Measurements on GdCo3B2 (P6/mmm) find a volume of 11.29 Å³/atom (diffraction). With GGA-PBEsol, we obtain for GdCo₃B₂ (gadolinium cobalt boride) (space group P6/mmm) a mean atomic volume of 10.6 Å³/atom.
With GGA-PBE, we obtain for Sr2HfTiO6 (space group Fm-3m) (+0.8% biaxial strain in the (111) plane) a mean atomic volume of 13.3 Å³/atom.
Calculations on Sr₂TaSnO₆ (strontium tantalum tin oxide) (space group P4/mmm) with LDA yield a mean atomic volume of 13.2 Å³/atom.
Calculations on intermetallic PtNiCu₂Al₄ (space group Pmmm) (under biaxial strain of -1% in the (001) plane) with GGA-PBEsol yield a mean atomic volume of 12.9 Å³/atom.
With GGA-PBE, we obtain for intermetallic TaNi₃Cu₃Ga (space group Pmmm) ([100] axis strained uniaxially by -0.8%) a mean atomic volume of 12.6 Å³/atom.
Calculations on ordered Mg₀.₁₂₅Zn₀.₈₇₅O (space group Pm) ([001] axis strained uniaxially by -0.5%) with GGA-PBE yield a mean atomic volume of 12.3 Å³/atom.
With CHGNet 0.3.0 (machine-learned potential), we obtain for ordered Ge₀.₂₅Si₀.₇₅C (space group P3m1) a mean atomic volume of 11.1 Å³/atom.
With GGA-PBEsol, we obtain for Ta₅MoN₆ (tantalum molybdenum nitride) (space group P6̄m2) (under biaxial strain of +1.2% in the (0001) plane) a mean atomic volume of 10.7 Å³/atom.
With PET-OMat-S (machine-learned potential), we obtain for CsCaI2Br (space group Pmmm) (+2% biaxial strain in the (001) plane) a mean atomic volume of 45.4 Å³/atom.
Calculations on CaLaScO₄ (calcium lanthanum scandium oxide) (space group I4mm) with SevenNet-l3i5+D3(BJ) (machine-learned potential) yield a mean atomic volume of 14.8 Å³/atom.
With r²SCAN, we obtain for MgZnO2 (space group Pmmn) a mean atomic volume of 9.5 Å³/atom.
With PET-OMat-S (machine-learned potential), we obtain for NbSiC₂ (space group Ima2) a mean atomic volume of 12.5 Å³/atom.
With PBE+rVV10L, we obtain for NbP (niobium phosphide) (space group P6̄m2) a mean atomic volume of 15.9 Å³/atom.
Calculations on PdNi2 (space group P-3m1) with EAM (force field) yield a mean atomic volume of 12.5 Å³/atom.
As measured, unstrained SiC (P63mc) has a volume of 10.34 Å³/atom (diffraction). Calculations on 2H-SiC (space group P63mc) (-2.25% uniaxial strain along [11-20]) with Tersoff (force field) yield a mean atomic volume of 10.2 Å³/atom.
With GGA-PBE, we obtain for Al₂In₂As₃P (space group P1) a mean atomic volume of 25.6 Å³/atom.